Computed values

Crystal & Space group & Case & Theory & Result & lab value \\
\hline
rhombohedral BaTiO3 & R3m & at 5 GPa & PW91 & mean atomic volume 13 Å3/atom & BaTiO3 (R3m) at ambient pressure: volume 12.84 Å³/atom (diffraction) \\
ordered Hf$_{0.5}$Zr$_{0.5}$WN$_{2}$ & #119 & - & r2SCAN+SOC & theoretical bandgap 0.0 eV & - \\
Sn7Si & P-43m & - & PET-OMAD-S (machine-learned potential) & polycrystalline longitudinal sound velocity 3.504 km s⁻¹; isotropic aggregate V$_{S}$ 1.798 km s⁻¹; θ$_{D}$ from the mean sound velocity 187.6 K & - \\
cubic potassium tantalum oxide & - & -1.5% strain applied along the [001] axis & GW (G0W0@PBE) & theoretical bandgap 3.2 eV & unstrained KTaO3 (Pm-3m): band gap 3.55 eV (295 K, spectroscopic ellipsometry) \\
Ga$_{2}$Au & #225 & +3% strain applied along the [001] axis & CHGNet 0.3.0 (machine-learned potential) & mean atomic volume 20 Å3/atom & unstrained Ga2Au (Fm-3m): volume 18.57 Å³/atom (diffraction) \\
full-Heusler Ga$_{2}$RhLi & - & - & DFT (LDA) & elastic modulus C$_{44}$ 90.01 GPa; Hill-averaged Poisson ratio 0.355 & - \\
CuPt-type In$_{0.5}$Al$_{0.5}$P & - & - & GW (G0W0@PBE) & theoretical bandgap 2.0 eV & In0.5Al0.5P (alloy, F-43m): smallest direct gap 2.69 eV (film, 5 K) \\
NiAs-type scandium monotelluride & #194 & - & DFT (r2SCAN) & θ$_{D}$ from the mean sound velocity 291.2 K & - \\